Calculated properties

crystal  space group  case  expt.  method  remark  result
SnSi2  Cm  -  -  DFT-r2SCAN  -  calculated largest eigenvalue gap in the neighborhood of the Fermi level 0.487 eV; calculated electronic gap between occupied and empty levels 0.487 eV
Al1 N2 Sc1  -  (11-20)-oriented slab, about 9 Å thick ({110} on the underlying cubic axes), with B for the outermost Al  -  PW91  -  calculated band gap 0.8 eV
O3 Re1  P6322  under +1.5% of biaxial strain in the (0001) plane  unstrained O3 Re1 (P6322): a = 4.85, c = 4.48 Å (powder X-ray diffraction)  DFT-PBEsol  -  lattice parameter along the a axis 4.920 Å; lattice constant c 4.398 Å
FeSi-type PtAl (001) surface  -  4.9 Å film  -  DFT-r2SCAN  doubtful: it includes the strain energy of another functional's geometry  specific surface energy 1.5 J/m^2
wurtzite AlN  P63mc  -  band gap 6.2 eV (adamantine, 300 K)  DFT-PBE  -  calculated largest eigenvalue gap in the neighborhood of the Fermi level 4.300 eV; calculated electronic gap between occupied and empty levels 4.300 eV
Cl1 Cs1  -  (001)-oriented slab, about 14 Å thick, with Rb for the outermost Cs  -  DFT-HSE06  -  calculated minimum direct band gap 5.902 eV
Cd1 Mg1 Te2  P3m1  -  -  PET-OMat-S (machine-learned potential)  -  mean atomic volume 35 Å³ per atom
Mo1 S4 W1  R3m  substitutional Sb on the S site (site 4 of 4), 1 in 16  -  r2SCAN0  -  calculated electronic gap between occupied and empty levels 0.000 eV
Al2 N5 Sc3  C2/m  substitutional Si on the N site (next to 4 Al and 2 Sc), 1 in 15  -  DFT-PBE  -  total magnetic moment per cell 0.926 μ_B; largest atomic spin magnetic moment 0.317 μ_B
S1 Se1 Te1 Zn3  P3m1  -  -  DFT-r2SCAN  -  calculated largest eigenvalue gap in the neighborhood of the Fermi level 0.870 eV; calculated electronic gap between occupied and empty levels 0.870 eV
Ge1 O4 Si1  Pc  substitutional B on the Si site, 1 in 4  -  HSE06@PBE  -  calculated largest eigenvalue gap in the neighborhood of the Fermi level 5.104 eV; calculated electronic gap between occupied and empty levels 1.068 eV; total magnetic moment per cell 1 μ_B; largest atomic spin magnetic moment 0.193 μ_B
N3 Ti1 Zr2  P-3m1  -  -  DFT-PBEsol  -  lattice parameter along the a axis 3.147 Å; lattice constant c 7.678 Å; mass density 6.866 g/cm^3; average nearest-neighbor distance ⟨d_NN⟩ 2.206 Å; minimum interatomic distance 2.158 Å
O4 S1 Sn1  -  2D sheet  -  DFT-PBEsol  -  calculated band gap 4.4 eV
Cl1 Fe1 O3 Sr2  P4/nmm  -  ordered moment 3.93 μB (for Fe, at 4 K, by neutron diffraction, on a powder)  DFT-PBEsol  -  largest atomic spin magnetic moment 3.495 μ_B
S4 Sn1 Zr1  P2/m  2D sheet, 1 layer  -  rev-vdW-DF2  -  CBM depth below vacuum 6.5 eV
Al3 Ga1 Sb4 (11-20) surface  R3m  6.5 Å film  -  DFT-HSE06  doubtful: the step to a band edge, which was taken from another method's bands, may not hold here  CBM depth below vacuum 4.8 eV
O9 Re2 W1  P-3m1  -  -  DFT (LDA)  doubtful  average nearest-neighbor distance ⟨d_NN⟩ 1.875 Å; lattice parameter along the a axis 5.320 Å; lattice constant c 6.523 Å; mean interatomic distance between rhenium and its 6 nearest neighbouring atoms 1.874 Å
Al1 Ga1 O3  R32  -  -  DFT-PBE  -  mean atomic volume 9 Å³ per atom
Lu1 Sc7 Te1  P-6  -  -  SevenNet-0 (machine-learned potential)  -  ΔE_f -0.3 eV per atom
Cl1 O1 V1  Pmmn  -  -  DFT-HSE06  -  net spin moment 0.7 μ_B/atom
LiSbSe2  P21/m  neutral Sb interstitial, 32-atom cell, from the pure elements  -  MACE-MPA-0 (machine-learned potential)  -  formation energy E_f 0.5 eV
Cr2 Se1 Te1  P4mm  -  -  rev-vdW-DF2  -  mean density of states in a window of roughly ±0.2 eV centred on E_F 0.772 states/eV per atom; ⟨v_F⟩ 2.224 10⁵ m/s; spin polarization near the Fermi level 47.10 %; largest atomic spin magnetic moment 0.346 μ_B
Ga1 In4 Te5  R-3m  -  -  SevenNet-0 (machine-learned potential)  -  ΔE_f -0.3 eV per atom
Ge2 O8 Sn1 Ti1  Cmmm  neutral antisite Sn on the Ge sublattice, 24-atom cell  -  DFT-PBEsol  -  calculated largest eigenvalue gap in the neighborhood of the Fermi level 1.846 eV; calculated electronic gap between occupied and empty levels 1.846 eV